Cs2LiTaO4 [Pm-3n]
functional: PBE0
theoretical direct band gap: 4.37 eV
mass per unit volume: 4.05 g cm⁻³
decomposition energy (negative if stable): 188 meV atom⁻¹

rhombohedral CsKSn₂O₃ [R-3m]
functional: r2SCAN+rVV10
volume: 23.6 Å^3/atom

monoclinic K₄ZnO₃ (11-2) [Cc]
functional: DFT (r2SCAN)
surface energy σ: 0.39 J m-2

tetragonal PtPaSe [P4/nmm]
functional: DFT (LDA)
volume: 20.5 Å^3/atom

hexagonal Y₂InB₂ (10-11) [P-6m2]
functional: DFT (r2SCAN)
surface energy σ: 1.12 J m-2

monoclinic CoTaO₄ [P2₁/c]
functional: r2SCAN+rVV10
mass per unit volume: 8.25 g cm⁻³
decomposition energy (negative if stable): 81 meV atom⁻¹
cohesive energy: 6.44 eV per atom

YbCu2Al [P63/mmc], (10-12) surface
functional: DFT (r2SCAN)
surface energy σ: 1.31 J m-2

orthorhombic Tl₄BaS₇ [Pmn2₁]
functional: hybrid DFT (HSE06)
theoretical band gap: 1.68 eV

BaOs2Si2 [Pnma]
functional: DFT (r2SCAN)
volume: 20.1 Å^3/atom

γ-indium(III) selenide [P6₁]
functional: r2SCAN+rVV10
K0: 28 GPa
experiment: bulk modulus 28.2 GPa (powder, synchrotron X-ray diffraction to 3 GPa)

orthorhombic MgSi₂B₂O₈ [Pnma]
functional: DFT (r2SCAN)
volume: 9.8 Å^3/atom

Sr2MgBi2 [Cmc21], temperature: 600, bands: hse06, carriers: holes, doping: 19
functional: strained cells' stresses (r2SCAN+rVV10)
longitudinal elastic modulus (AMSET input): 56 GPa

Si2OS3 [R-3]
functional: r2SCAN+rVV10
mass per unit volume: 2.23 g cm⁻³
decomposition energy (negative if stable): 45 meV atom⁻¹
cohesive energy: 4.90 eV per atom

Sc2Si2O7 [P-1]
functional: r2SCAN+rVV10
magnetic moment: 0.00 μB/atom

triclinic MgGa(CN₂)₂F [P-1]
functional: r2SCANh
low-frequency dielectric constant: 8.7

cubic AgSi₄As₃ [P-43m]
functional: DFT (r2SCAN)
formation enthalpy: 0.24 eV per atom

orthorhombic YTh₂H₆ [Immm]
functional: DFT (r2SCAN)
volume: 13.1 Å^3/atom

trigonal tin monoxide (SnO) [P31c], (10-10) face
functional: r2SCAN+rVV10
ionization potential: 5.25 eV
experiment: SnO (P4/nmm): ionisation energy 4.65 eV (film, p-type, measured in air, photoelectron spectroscopy in air)

monoclinic TaSbO₄ [C2/c]
functional: hybrid DFT (HSE06)
theoretical direct band gap: 3.76 eV
theoretical Eg^SOC: 3.64 eV
experiment: TaSbO4 (Pna21): band gap 3.7 eV (powder, diffuse reflectance)

orthorhombic Hf₃NiO [Cmcm]
functional: DFT (r2SCAN)
formation enthalpy: -1.36 eV per atom

hexagonal Rh₃Sn₂Bi [P-62m]
functional: DFT (r2SCAN)
mass per unit volume: 10.52 g cm⁻³
cohesive energy: 4.57 eV per atom
total DOS at the Fermi energy: 0.31 per eV per atom

orthorhombic In(SeO₃)Cl [Pnma]
functional: r2SCAN+rVV10
K0: 45 GPa

tetragonal RaPbO₃ [I4/mcm]
functional: DFT (r2SCAN)
volume: 16.4 Å^3/atom

antifluorite Mg2Ge [Fm-3m]
functional: G₀W₀@r2SCAN (with r2SCAN's spin-orbit coupling added)
theoretical lowest direct G₀W₀ quasiparticle gap including SOC: 1.86 eV
smallest vertical gap minus band gap by single-shot GW including spin-orbit effects: 1.17 eV

orthorhombic Sc₅Si₆ [Cmmm]
functional: phonons alone in r2SCAN, at 300 K
electron mean free path λ at 300 K (r2SCAN, with any SOC correction): 8.7 nm
phonon-limited electrical resistivity at 300 K: 25.07 uOhm cm

tetragonal ordered CuIn₁.₅Al₀.₅ [P4/mmm]
functional: DFT (r2SCAN)
RMS Fermi velocity vF,rms: 12.23 10⁵ m/s
plasma energy along the a direction: 8.10 eV
Drude plasma frequency for E ∥ b: 8.10 eV
plasma frequency along the c axis: 7.54 eV

tetragonal Nb₁₇ReZn₂In₄ [P-4m2]
functional: a learned potential, on a structure that the potential relaxed and DFT didn't
equilibrium volume V0 from ML force field relaxation only (no DFT relaxation): 17.80 Å^3/atom
MLFF formation energy E_form of the MLFF-optimised structure without DFT re-optimisation: -0.026 eV per atom
ΔE_MLIP vs. competing phases (MLIP-relaxed, not DFT-relaxed): 91 meV atom⁻¹

cubic AuBe₂ [Fd-3m]
functional: r2SCAN, from the Fermi surface
average plasma frequency: 6.24 eV

trigonal BaMg₂Sb₂ [P-3m1]
functional: DFT (r2SCAN)
mass per unit volume: 4.39 g cm⁻³
decomposition energy (negative if stable): -112 meV atom⁻¹
cohesive energy: 3.07 eV per atom
experiment: density 4.47 g/cm³ (Al2CaSi2 type, X-ray density)

rhombohedral Pd₄ZnAl₃ (3-1-21) [R3]
functional: DFT (r2SCAN)
surface energy σ: 1.53 J m-2

monoclinic AgScO₂ [P2/c], wavelength: 193
functional: hybrid DFT (HSE06)
n(193 nm, HSE06): 2.23
birefringence Δn (λ = 193 nm, HSE06 bands): 0.237

hexagonal Zr₈B₁₂SeS [P-6m2]
functional: DFT (r2SCAN)
volume: 11.7 Å^3/atom